Crystal  Space group  System  lab value  Method  Remark  Volume per atom [Å³/atom]
27R-SiC  -  -1.5% strain applied along the [1-100] axis  unstrained SiC (27-layer polytype, R3m): volume 10.34 Å³/atom (diffraction)  DFT (r2SCAN)  -  10.2
cadmium mercury zinc selenide CdHgZn2Se4  I-4  -  -  PET-OMAD-S (machine-learned potential)  -  25.2
LaZrAg2Sb2  P-3m1  -  -  DFT (r2SCAN)  -  23.9
strontium gold silicide SrAuSi  I-4m2  -  -  r2SCAN+D3(BJ)  -  23.9
YNiHgSi2  I-4m2  -  -  MACE-MPA-0 (machine-learned potential)  -  17.7
RbNa2Bi  Fm-3m  -  -  hybrid DFT (HSE06)  doubtful: two programs disagree under PBEsol  32.3
copper telluride Cu2Te  P63/mmc  -  -  hybrid DFT (HSE06)  -  19.9
Hf-W-Pt compound Hf2W3Pt  R-3m  -  -  PET-OMat-S (machine-learned potential)  -  18.1